Calculated properties

| formula | symmetry | system | theory | remark | result | experimental value |
|---|---|---|---|---|---|---|
| h-BN | P63/mmc | under uniaxial strain of +1.5% in the [1-100] direction | DFT (LDA) | - | computed band gap 3.26 eV | unstrained BN (hexagonal, P63/mmc): band gap = 6.0 eV |
| Hg2ZnTe3 | Imm2 | under biaxial strain of +1.5% in the (010) plane | DFT (LDA) | - | lowest optical phonon at the zone centre (negative if imaginary) 25.19 cm⁻¹ | - |
| CaH2O2 | P-3m1 | - | PBE+D3(BJ) | without LO-TO splitting | top optical phonon 3720 cm⁻¹ | highest zone-centre phonon = 3640 cm⁻¹ (portlandite, powder, FTIR transmittance in KBr pellet) |
| Ni2SeTe | - | sheet | rSCAN | doubtful | work function 5.09 eV | - |
| Pt2Ni3Cu5 | C2/m | - | DFT (PBE) | doubtful | density of states within about 0.2 eV of the Fermi level 0.653 states/eV per atom | - |
| ScMg2Se3F | P-6m2 | - | PET-OMat-S (machine-learned potential) | - | volume 18.8 Å³ per atom | - |
| Ge2Sc2S5 | P-3m1 | - | PET-OMat-S (machine-learned potential) | doubtful: it includes the strain energy of another functional's geometry | energy of formation -1.10 eV per atom | - |
| NaMgF3 | Pnma | under uniaxial strain of +1.5% in the [100] direction | DFT (PBEsol) | - | mean electron mass 0.54 electron masses | - |
| Ga2AsBi | R3m | - | DFT (PBE) | doubtful: it includes the strain energy of another functional's geometry | energy relative to the P3m1 structure -16.18 meV/atom | - |
| Sb2SeTe2 | - | sheet, biaxial in-plane strain ε = +2.4% | DFT (PBEsol) | - | mean distance to the nearest neighbour 2.958 Å; height between the outermost atoms 7.050 Å; shortest distance from Te to its first shell of neighbours 2.994 Å; longest distance from Te to its first shell of neighbours 3.151 Å | - |
| 1T-HfSe2 | - | under biaxial strain of -0.75% in the (0001) plane | r2SCAN0 | - | computed band gap 1.75 eV | unstrained HfSe2 (1T octahedral layered, P-3m1): band gap = 1.13 eV |
| Ti2TaMo3 | Cmmm | - | PET-OMAD-S (machine-learned potential) | - | volume 15.7 Å³ per atom | - |
| ReO2 | P42/mnm | - | vdW-DF | - | computed band gap 0.00 eV | - |
| Li4SiGeO6 | Cm | under uniaxial strain of -1.2% in the [001] direction | PET-OMat-S (machine-learned potential) | - | energy relative to the unstrained cell 0.524 meV/atom; uniaxial stress, positive in tension -1.324 GPa | - |
| SbAlNP | R3m | in the unit cell of GaAlNP | DFT (PBE) | without LO-TO splitting | top optical phonon 611 cm⁻¹ | - |
| GaIn6P7 | R3m | -2.4% biaxial strain in (0001), no Poisson relaxation | DFT (r2SCAN) | - | hole mass (harmonic mean over directions) 0.212 m_e | - |
| ZrNb4C2N3 | R-3m | - | WC+SOC | - | density of states within about 0.2 eV of the Fermi level 0.424 states/eV per atom | - |
| Tl2Te5 | I4/m | - | PET-OMat-S+D3(BJ) (machine-learned potential) | without LO-TO splitting | top optical phonon 150 cm⁻¹ | - |
| ZrTiCr2N4 | P2/m | - | MACE-MPA-0 (machine-learned potential) | - | volume 9.7 Å³ per atom | - |
| LiAgCSe3 | Cc | - | PBE+D3(BJ) | - | computed smallest direct gap 1.254 eV | - |
| PbHgS2 | R3m | - | DFT (PBE) | - | hole mass (harmonic mean over directions) 0.656 m_e | - |
| ScZnInO4 | R3m | under biaxial strain of +1.5% in the (0001) plane | rev-vdW-DF2 | - | volume 13.2 Å³ per atom | - |
| LiPbTiH6 | P42/mmc | - | vdW-DF-cx | - | computed band gap 0.00 eV | - |
| dhcp Al | P63/mmc | - | DFT (r2SCAN) | - | bulk modulus 92 GPa | Al (Fm-3m): bulk modulus = 70 GPa (approximate) |
| KNa2PS4 | I-42m | - | DFT (PBE) | - | lowest optical phonon at the zone centre (negative if imaginary) 67.69 cm⁻¹; mean electronic relative permittivity 3.538; long-wavelength refractive index (mean over directions) 1.881; birefringence (extraordinary less ordinary index) 0.000 | - |
| W2S3Se | P3m1 | under biaxial strain of +1.2% in the (0001) plane | PBE+D3(BJ) | doubtful | mean electronic relative permittivity 12.18; long-wavelength refractive index (mean over directions) 3.490 | - |
| CoPd | P-6m2 | +0.75% uniaxial strain along [0001] | DFT (PBEsol) | - | density of states within about 0.2 eV of the Fermi level 1.030 states/eV per atom; mean Fermi velocity 3.335 10⁵ m/s; spin polarisation near the Fermi level -73.81 %; largest spin moment on one atom 1.926 μB; energy relative to the unstrained cell 0.693 meV/atom; uniaxial stress, positive in tension 2.276 GPa | unstrained CoPd (phase not stated): ordered moment = 2 μB (for Co, neutron diffraction) |
| TaNb3N4 | P-6m2 | under uniaxial strain of -1.5% in the [0001] direction | PET-OMAD-S (machine-learned potential) | - | energy relative to the unstrained cell 4.866 meV/atom; uniaxial stress, positive in tension -9.683 GPa | - |
| HfCoNiSi2 | I-4m2 | - | DFT (PBE) | - | density of states within about 0.2 eV of the Fermi level 0.548 states/eV per atom; spin polarisation near the Fermi level 7.86 %; largest spin moment on one atom 0.525 μB | - |
| c-BP | - | under uniaxial strain of +3% in the [111] direction | HSE06@PBE | - | computed smallest direct gap 3.742 eV | BP (F-43m): smallest direct gap = 4.25 eV (film, photo- and electroreflectance) |
| hexagonal Li3Sb | - | in the unit cell of Li3Bi | DFT (PBEsol) | - | computed smallest direct gap 1.641 eV | Li3Sb (Fm-3m): smallest direct gap = 3.1 eV (film, optical) |
| ZrPtS2Se2 | P-3m1 | - | PBE+D3(BJ) | without LO-TO splitting | top optical phonon 326 cm⁻¹ | - |